DFT results

## KBi<sub>2</sub>NbO<sub>6</sub> (potassium bismuth niobium oxide) [No. 12]
HSE06 results
remark: without LO-TO splitting
highest phonon wavenumber at q = 0 (without LO–TO splitting): 861 cm-1

## two-layer pseudowollastonite (CaSiO<sub>3</sub>) [No. 15], (001) in-plane biaxial strain of +1%
r2SCAN+D4 results
one-third of the trace of the high-frequency dielectric tensor: 2.704
directionally averaged long-wavelength refractive index: 1.644
experiment: unstrained CaSiO3 (pseudowollastonite, C2/c): refractive index = 1.611 (at 589 nm)

## MgHg3SeSTe2 [Pm]
MACE-MPA-0 (machine-learned potential) results
E<sub>f</sub>: -0.39 eV/atom

## Co-Ag-Ni compound Co<sub>3</sub>Ag<sub>2</sub>Ni<sub>3</sub> [No. 156]
PBEsol results
E<sub>f</sub>: 0.18 eV/atom

## CsRbLi<sub>3</sub>Br<sub>5</sub> (cesium rubidium lithium bromide) [No. 8]
evGW0@r2SCAN results
theoretical min. direct gap: 7.053 eV

## MgZn<sub>4</sub>O<sub>5</sub> (magnesium zinc oxide) [No. 160]
PET-OMAD-S+D3(BJ) (machine-learned potential) results
cell volume per atom: 11.6 Å³ per atom

## Ca<sub>2</sub>In<sub>3</sub>GaTe<sub>8</sub> (calcium indium gallium telluride) [No. 6]
PBEsol results
elastic-constant Debye temperature T<sub>D</sub>: 168.4 K

## Al-Rh compound AlRh [No. 65]
LDA results
DOS within ~0.4 eV of E<sub>F</sub>: 0.331 states/eV per atom

## KSnAlF<sub>6</sub> (potassium tin aluminum fluoride) [No. 1]
PET-MAD-S 1.6+D3(BJ) (machine-learned potential) results
remark: doubtful
compression modulus: 28 GPa

## Y-Cu-Ag-Sn compound Y<sub>2</sub>CuAgSn [No. 38], external pressure of 6 GPa
r2SCAN results
DOS within ~0.2 eV of E<sub>F</sub>: 0.659 states/eV per atom

## MnRu2Sn [Fm-3m]
r2SCAN results
remark: not the ground state
magnetization M: 0.80 μ_B/atom

## Al<sub>2</sub>In<sub>3</sub>P<sub>4</sub>As [No. 160]
r2SCAN results
electron effective mass m*: 0.12 mₑ

## Mn<sub>2</sub>PrGeSi [No. 107]
PBEsol results
remark: without LO-TO splitting
highest phonon wavenumber at q = 0 (without LO–TO splitting): 389 cm-1

## CaZrP2 [R-3m]
HSE06 results
DOS within ~0.2 eV of E<sub>F</sub>: 0.082 states/eV per atom

## WC-type HfS [No. 187], (11-20) in-plane biaxial strain of +1.2%
mBEEF results
DOS within ~0.2 eV of E<sub>F</sub>: 0.061 states/eV per atom
strain-induced change in total energy: 4.189 meV/atom
⟨σ<sub>∥</sub>⟩ (tension positive): 3.530 GPa

## Ba-Cu compound BaCu [No. 194]
r2SCAN+SOC results
cell volume per atom: 35.8 Å³ per atom

## Cd-La-Cu-Ga compound CdLaCuGa<sub>2</sub> [No. 119]
SOGGA11 results
E<sub>f</sub>: -0.43 eV/atom

## LaY<sub>2</sub>InN (lanthanum yttrium indium nitride) [No. 123]
PBEsol results
theoretical band gap: 0.00 eV

## SrLa2HfO6 [R3]
PBEsol results
m<sub>h</sub>* (harmonic average over directions): 2.068 mₑ
Hill shear modulus: 48.22 GPa
E<sub>VRH</sub>: 126.4 GPa
stiffness matrix element C11: 225.4 GPa
stiffness matrix element C12: 121.8 GPa

## Mg<sub>6</sub>CdO<sub>7</sub> (magnesium cadmium oxide) [No. 139]
HSE06+BSE results
E<sub>b</sub>^exc of the direct-exciton ground state: 0.529 eV
energy of the lowest optically active exciton: 4.117 eV
n(589 nm) with excitonic effects: 1.849

## Ir-Pt-Rh compound IrPt<sub>3</sub>Rh<sub>4</sub> [No. 166], external pressure of 1.5 GPa
HSE06 results
cell volume per atom: 14.1 Å³ per atom

## Nb-Rh compound NbRh<sub>7</sub> [No. 225]
PET-MAD-S 1.6 (machine-learned potential) results
compression modulus: 245 GPa

## Ta-W-Mn compound Ta<sub>2</sub>W<sub>3</sub>Mn [No. 166], in the Ta<sub>2</sub>V<sub>3</sub>Mn lattice
PBEsol results
remark: without LO-TO splitting
highest phonon wavenumber at q = 0 (without LO–TO splitting): 410 cm-1

## CdMg<sub>2</sub>Se<sub>2</sub>Te [No. 36]
r2SCAN results
a: 13.13 Å
cell length b: 7.532 Å
cell length c: 7.092 Å
density ρ: 4.228 g/cc
mean NN distance: 2.629 Å

## CaRh2AlSi [I4mm], at 5 GPa
PBEsol results
DOS within ~0.2 eV of E<sub>F</sub>: 0.422 states/eV per atom

## Sr<sub>2</sub>LaFeO<sub>6</sub> (strontium lanthanum iron oxide) [No. 225]
r2SCAN results
remark: not the ground state
cell volume per atom: 14.1 Å³ per atom

## TiSiC<sub>2</sub> [No. 160]
PET-OMAD-S (machine-learned potential) results
remark: without LO-TO splitting
highest phonon wavenumber at q = 0 (without LO–TO splitting): 745 cm-1

## Zr-Pt-Ni compound ZrPtNi<sub>4</sub> [No. 216]
N12 results
DOS within ~0.2 eV of E<sub>F</sub>: 0.998 states/eV per atom
Hill shear modulus: 87.31 GPa
E<sub>VRH</sub>: 230.2 GPa
stiffness matrix element C11: 320.5 GPa
stiffness matrix element C12: 156.5 GPa
stiffness matrix element C44: 91.04 GPa

## W10CuAg [Immm]
PET-OMat-S (machine-learned potential) results
shear sound speed (polycrystalline): 2.178 km s⁻¹
elastic-constant Debye temperature T<sub>D</sub>: 289.1 K

## Mg<sub>3</sub>RbKGeP<sub>4</sub> [No. 3], +2.4% [001] uniaxial strain, lateral dimensions fixed
r2SCAN results
lowest zone-center optical phonon frequency (negative if imaginary): 46.81 cm-1

## CuGePTe [No. 160]
HSEsol results
cell volume per atom: 22.4 Å³ per atom

## Cl [No. 14]
rVV10 results
remark: without LO-TO splitting
highest phonon wavenumber at q = 0 (without LO–TO splitting): 421 cm-1
experiment: Cl (Cmce): highest zone-centre phonon = 539 cm⁻¹ (Raman spectroscopy)